Simulation summary

Task: estimate the r²SCAN+rVV10 result for CaCl₂ (space group Fm3̄m).
Answer: theoretical E_g (direct) 5.28 eV
Experiment gives CaCl2 (Pnnm) a band gap of 10.5 eV (single crystal, XPS and quantum yield).

Q: What does HSE06 hybrid DFT give for AgAlS2 (space group R-3m)?
A: The theoretical E_g (direct) is 2.09 eV.
When AgAlS2 (chalcopyrite, I-42d) is measured, the band gap is 3.13 eV.

Task: estimate the HSE06 hybrid DFT result for La₂ZrS₅ (space group Pbam).
Answer: theoretical E_g (direct) 0.93 eV

Task: estimate the r2SCAN meta-GGA result for K₃NaBe₂F₈ (space group P3̄m1).
Answer: theoretical E_g (direct) 8.01 eV

Q: What does HSEsol give for CsAgCl3 (space group I4/mmm)?
A: The theoretical E_g (direct) is 0.41 eV, the crystal density is 4.15 g/cm^3 and the energy above the convex hull of competing phases is -38 meV per atom.

Task: estimate the r2SCAN meta-GGA result for Be2NbN3 (space group Cc).
Answer: theoretical E_g (direct) 2.27 eV

Q: What does HSE06 hybrid DFT give for Nb₃Cl₇ (space group Cm)?
A: The theoretical E_g (direct) is 1.08 eV.

Task: estimate the HSE06 hybrid DFT result for AgF2 (space group Cmce).
Answer: theoretical E_g (direct) 2.74 eV
Measurements on AgF2 (alpha-AgF2, Pbca) find a band gap of 2.2 eV (ceramic, spectroscopic ellipsometry).

Q: What does HSE06 hybrid DFT give for KN3 (space group C2/m)?
A: The theoretical E_g (direct) is 5.30 eV.

Task: estimate the HSE06 hybrid DFT result for K₃AlH₆ (space group P2₁/c).
Answer: theoretical E_g (direct) 4.09 eV

Task: estimate the HSE06 hybrid DFT result for α-BiB3O6 (space group C2).
Answer: theoretical E_g (direct) 5.73 eV

Q: What does HSE06 hybrid DFT give for KLiBe₂As₂ (space group P6₃/mmc)?
A: The theoretical E_g (direct) is 2.22 eV.